Calculated properties

Q: What does PET-MAD-S 1.6+D3(BJ) (machine-learned potential) give for LiGaAsCl in I2_12_12_1 (+2% (010) biaxial strain, out-of-plane dimension fixed) (remark: without LO-TO splitting)?
A: The ω_max(Γ) is 327 1/cm.

Task: estimate the PET-OMat-S (machine-learned potential) result for PbHgSSe in Pmm2 (remark: without LO-TO splitting).
Answer: ω_max(Γ) 239 1/cm

Task: estimate the PET-OMat-S (machine-learned potential) result for Na6CSe in P-6m2 (remark: without LO-TO splitting).
Answer: ω_max(Γ) 313 1/cm

Task: estimate the PBE result for ordered Mg0.25Zn0.75O in I-42m ((001) plane strained biaxially by +1.5%) (remark: without LO-TO splitting).
Answer: ω_max(Γ) 510 1/cm

Task: estimate the GFN1-xTB (tight binding) result for SnGeSi4 in P3m1 (uniaxially strained by -1.5% along [1-100]) (remark: without LO-TO splitting).
Answer: ω_max(Γ) 437 1/cm

Task: estimate the PET-OMat-S (machine-learned potential) result for In2GaAs3 in I-4m2 (remark: without LO-TO splitting).
Answer: ω_max(Γ) 229 1/cm

Task: estimate the PET-MAD-S 1.6 (machine-learned potential) result for Ag5CuSn2 intermetallic in Pmm2 (remark: without LO-TO splitting).
Answer: ω_max(Γ) 160 1/cm

Task: estimate the SevenNet-l3i5+D3(BJ) (machine-learned potential) result for BaGaBO3H2 in P6_3/m (remark: without LO-TO splitting).
Answer: ω_max(Γ) 1572 1/cm

Q: What does PBE+D3(BJ) give for InN in F-43m (-2% biaxial strain in the (001) plane) (remark: without LO-TO splitting)?
A: The ω_max(Γ) is 474 1/cm.
Experiment gives InN (F-43m) a highest zone-centre phonon of 457 cm⁻¹ (film, Raman scattering).

Q: What does PBEsol give for rutile NiF2 in P42/mnm (+1.6% biaxial strain in the (001) plane, other dimensions held) (remark: without LO-TO splitting)?
A: The ω_max(Γ) is 462 1/cm.

Task: estimate the SevenNet-0+D3(BJ) (machine-learned potential) result for lead aluminum zirconium oxide (PbAl2ZrO6) in P4/mmm (remark: without LO-TO splitting).
Answer: ω_max(Γ) 871 1/cm

Q: What does PET-MAD-S 1.6 (machine-learned potential) give for hafnium molybdenum nitride (HfMoN2) in P-6m2 (remark: without LO-TO splitting)?
A: The ω_max(Γ) is 651 1/cm.

Q: What does RPBE give for alpha-Sn in Fd-3m (at 6 GPa) (remark: without LO-TO splitting)?
A: The ω_max(Γ) is 203 1/cm.
In experiments on Sn (diamond cubic (alpha-Sn), Fd-3m), the highest zone-centre phonon is 198 cm⁻¹ (film, 300 K, Raman spectroscopy).

Task: estimate the PBE result for Al2O3 in Pnnm (at 4 GPa) (remark: without LO-TO splitting).
Answer: ω_max(Γ) 1168 1/cm
Experimentally, Al2O3 (corundum, R-3c) at ambient pressure has a highest zone-centre phonon of 751 cm⁻¹ (ceramic, Raman backscattering).

Task: estimate the WC result for strontium zirconium lead oxide (Sr2ZrPbO6) in P4/mmm (remark: without LO-TO splitting).
Answer: ω_max(Γ) 784 1/cm

Task: estimate the PBE result for ordered CdSe0.5Te0.5 in P3m1 ((0001) plane strained biaxially by -1.5%) (remark: without LO-TO splitting).
Answer: ω_max(Γ) 167 1/cm